First-principles data

With rev-vdW-DF2, we obtain for Tl2Cu2SnS4 (space group No. 72) a lattice constant a of 5.308 Å, a lattice constant b of 11.421 Å and a lattice constant c of 13.530 Å. As measured, Tl2Cu2SnS4 (Ibam) has a = 5.379, b = 11.268, c = 13.413 Å (175 K, diffraction, on the paper's own axes).

Calculations on calcite-type ZnCO3 with rev-vdW-DF2 yield a lattice constant a of 4.686 Å and a lattice constant c of 14.987 Å. In the lab, it shows a = 4.66, c = 14.99 Å (smithsonite).

Calculations on Cs2AgBiCl6 double perovskite with PBE yield a lattice constant a of 10.953 Å. As measured, it has a = 10.777 Å (double perovskite).

Calculations on β-CdTeO3 with rev-vdW-DF2 yield a lattice constant a of 7.436 Å, a lattice constant b of 14.535 Å and a lattice constant c of 11.111 Å. In experiments on it, a = 7.458, b = 14.522, c = 11.046 Å (293 K, diffraction, on the paper's own axes).

With optB88-vdW, we obtain for YbTe (space group Fm-3m) a lattice constant a of 6.274 Å. Measurements on it find a = 6.361 Å (NaCl type, 298 K).

Calculations on ScAu (space group Pm-3m) with r2SCAN+D3 yield a lattice constant a of 3.363 Å. When it is measured, a = 3.369 Å (experimental lattice constant quoted from earlier work).

Calculations on L12 ZrRh3 (space group Pm-3m) with r2SCAN+D3 yield a lattice constant a of 3.911 Å. In the lab, it shows a = 3.928 Å (Cu3Au-type, zirconium-rich limit of homogeneity range).

With r2SCAN+D3, we obtain for Mg2Si (space group Fm-3m) a lattice constant a of 6.298 Å. Measurements on Mg2Si (Fm-3m) find a = 6.39 Å (fluorite, X-ray powder diffraction).

Calculations on Tl4Nb2S11 (space group No. 2) with optB86b-vdW yield a lattice constant a of 7.763 Å, a lattice constant b of 8.840 Å, a lattice constant c of 13.243 Å, a cell angle α of 72.80 degrees, a cell angle β of 88.72 degrees and a cell angle γ of 85.95 degrees.

With PBEsol, we obtain for RbSn2Br5 (space group No. 140) a lattice constant a of 8.227 Å and a lattice constant c of 14.868 Å. When it is measured, a = 8.433, c = 14.735 Å (tetragonal, (NH4)Pb2Br5 type, 295 K, neutron powder diffraction).

Calculations on Sn4As3 (space group No. 166) with r2SCAN+rVV10 yield a lattice constant a of 4.092 Å and a lattice constant c of 36.103 Å. As measured, it has a = 4.087, c = 36.045 Å (X-ray diffraction).

Calculations on Na2Ti3O7 (space group No. 11) with LAK yield a lattice constant a of 8.588 Å, a lattice constant b of 3.792 Å, a lattice constant c of 9.210 Å and a cell angle β of 102.07 degrees.